First-principles data

compound  symmetry  case  method  remark  result  measured
FeSr<sub>2</sub>H<sub>6</sub>  Fm-3m  -  PET-OMAD-S (machine-learned potential)  -  longitudinal wave velocity of the polycrystalline aggregate 4.775 km/s; v<sub>t</sub> (polycrystal) 2.798 km/s; θ<sub>D</sub>^el 415.7 K  -
CaCO3  R32  -  HSE06  -  mean atomic volume 13 A^3/atom  CaCO3 (R-3c): volume = 12.27 Å³/atom (diffraction)
ordered MgSe<sub>0.5</sub>Te<sub>0.5</sub>  I-42d  6 GPa  r2SCAN  -  cell parameter a 5.981 Å; lattice parameter c 11.91 Å; theoretical density 3.979 g/cm3; average nearest-neighbour interatomic distance 2.541 Å; d<sub>min</sub>(Mg–first shell) 2.492 Å; distance from magnesium to the furthest atom in its first coordination sphere 2.687 Å  -
Hf<sub>2</sub>Si  I4/mcm  (001) biaxial strain, ε = +2.4%  BEEF-vdW  without LO-TO splitting  ω<sub>max</sub>(Γ) 343 cm⁻¹  -
ordered AlSb<sub>0.625</sub>As<sub>0.375</sub>  R3  -  LDA  doubtful: it includes the strain energy of another functional's geometry  formation energy -0.2 eV atom⁻¹  -
LiO  P4<sub>2</sub>/mnm  -1.6% [100] uniaxial strain  r2SCAN  -  mean atomic volume 10 A^3/atom  unstrained LiO (P63/mmc): volume = 8.47 Å³/atom (diffraction)
AuAg<sub>3</sub>S<sub>2</sub>  R32  -  r2SCAN  -  m<sub>h</sub>* (harmonic average over directions) 0.888 mₑ  -
AlBN<sub>2</sub>  Pm  (100) biaxial strain, ε = -0.75%  r2SCAN+rVV10  -  cell parameter a 3.122 Å; lattice parameter b 2.762 Å; lattice parameter c 4.390 Å; theoretical density 2.939 g/cm3; average nearest-neighbour interatomic distance 1.526 Å; d<sub>min</sub>(N–first shell) 1.371 Å  -
RhAlH<sub>6</sub>  R-3m  -  revTPSS  -  formation energy 0.4 eV atom⁻¹  -
NiAs-type CuSn  P6<sub>3</sub>/mmc  -  r2SCAN  -  intrinsic resistivity at 300 K 6 μΩ·cm  -
ordered SrCd<sub>2</sub>Al<sub>0.5</sub>In<sub>0.5</sub>Si  C2  0.5 GPa  HSE06  -  electronic density of states near the Fermi level (within about 0.2 eV) 0.189 states/eV per atom  -
ordered Sn<sub>0.4</sub>Si<sub>0.6</sub>  R3m  -  BEEF-vdW  -  formation energy 0.2 eV atom⁻¹  -
ordered Pb<sub>2</sub>BeS<sub>1.5</sub>Se<sub>1.5</sub>  C2/m  -  HSE06  -  effective mass of electrons 0.25 mₑ  -
stannite SnHgCu<sub>2</sub>S<sub>4</sub>  -  -1% [110] uniaxial strain  HSE06  -  calculated band gap 0.8 eV  unstrained SnHgCu2S4 (I-42m): band gap = 0.83 eV (powder, UV/Vis/NIR diffuse reflectance)
PN<sub>2</sub>F<sub>5</sub>  P1  1.5 GPa  r2SCAN+D3(BJ)  -  mean atomic volume 14 A^3/atom  -
MoW<sub>2</sub>TiSi<sub>8</sub>  Pmmm  -  r2SCAN  -  electronic density of states near the Fermi level (within about 0.4 eV) 0.232 states/eV per atom  -
ordered NaMg<sub>0.5</sub>Zn<sub>0.5</sub>BN<sub>2</sub>  C222  -  WC  -  formation energy -0.6 eV atom⁻¹  -
Ni<sub>2</sub>LaMgAs<sub>2</sub>  P-3m1  -  SCAN  doubtful: it includes the strain energy of another functional's geometry  formation energy -0.9 eV atom⁻¹  -
AuCaF<sub>5</sub>  P-1  (001) biaxial strain, ε = +0.5%  r2SCAN  -  lowest zone-center optical phonon frequency (negative if imaginary) 68.07 cm⁻¹; orientationally averaged electronic relative permittivity ε<sub>r</sub>,∞ 2.262; directionally averaged long-wavelength refractive index 1.504  -
Hf2NbSe2Te4  P3m1  +1.5% uniaxial strain along [11-20], other dimensions held  rVV10  -  electronic density of states near the Fermi level (within about 0.2 eV) 0.430 states/eV per atom; E<sub>strain</sub> 1.613 meV atom⁻¹; uniaxial tensile stress (negative in compression) 1.177 GPa  -
NiCa<sub>2</sub>P  Amm2  -  PBEsol  -  mean atomic volume 21 A^3/atom  -
Ba2SrCaCd  P4/mmm  -  PBEsol  -  product of resistivity and electron mean free path in the ab plane 33.08 10⁻¹⁶ Ω m²; bulk resistivity × MFP, c direction 34.92 10⁻¹⁶ Ω m²; Poisson's ratio (Voigt–Reuss–Hill average) 0.318; longitudinal wave velocity of the polycrystalline aggregate 2.638 km/s; v<sub>t</sub> (polycrystal) 1.363 km/s; θ<sub>D</sub>^el 121.7 K  -
Sn6STe5  P-3m1  at 2 GPa  r2SCAN  -  cell parameter a 4.381 Å; lattice parameter c 21.42 Å; theoretical density 6.447 g/cm3; average nearest-neighbour interatomic distance 3.080 Å; d<sub>min</sub>(Te–first shell) 3.131 Å; distance from tellurium to the furthest atom in its first coordination sphere 3.135 Å  -
CsRbAu2Te2Se4  C2  +0.5% uniaxial strain along [100]  PET-OMat-S+D3(BJ) (machine-learned potential)  -  mean atomic volume 31 A^3/atom  -